{"formula": "Hg7K2", "sg": "#164", "xc": "r2SCAN+rVV10", "atomic volume [Å³ per atom]": 28}
{"formula": "InSeTe2", "sg": "#11", "xc": "r2SCAN+rVV10", "atomic volume [Å³ per atom]": 30}
{"formula": "LuWN3", "sg": "C2/c", "xc": "r2SCAN", "atomic volume [Å³ per atom]": 15}
{"formula": "Al5CuMo2", "sg": "#123", "xc": "r2SCAN", "atomic volume [Å³ per atom]": 14}
{"formula": "beta-Bi2Rh", "xc": "r2SCAN+rVV10", "atomic volume [Å³ per atom]": 25, "experimental value": "Bi2Rh (P21/c): volume 24.14 Å³/atom (diffraction)"}
{"formula": "Ca3O6Se", "sg": "#148", "xc": "r2SCAN", "atomic volume [Å³ per atom]": 12}
{"formula": "Ba3IrNaO6", "sg": "#167", "xc": "r2SCAN", "atomic volume [Å³ per atom]": 16, "experimental value": "volume 16.02 Å³/atom (diffraction)"}
{"formula": "AlHfTi", "sg": "#194", "xc": "r2SCAN", "atomic volume [Å³ per atom]": 18}
{"formula": "AcBi2Hg", "sg": "#129", "xc": "r2SCAN+rVV10", "atomic volume [Å³ per atom]": 31}
{"formula": "BiFeO6SrTi", "sg": "#4", "xc": "r2SCAN+U", "atomic volume [Å³ per atom]": 12}
{"formula": "SrV2O5", "sg": "Pmmn", "xc": "r2SCAN+U", "atomic volume [Å³ per atom]": 13}
{"formula": "Er3Pd8Sb4", "sg": "#225", "xc": "r2SCAN", "atomic volume [Å³ per atom]": 19}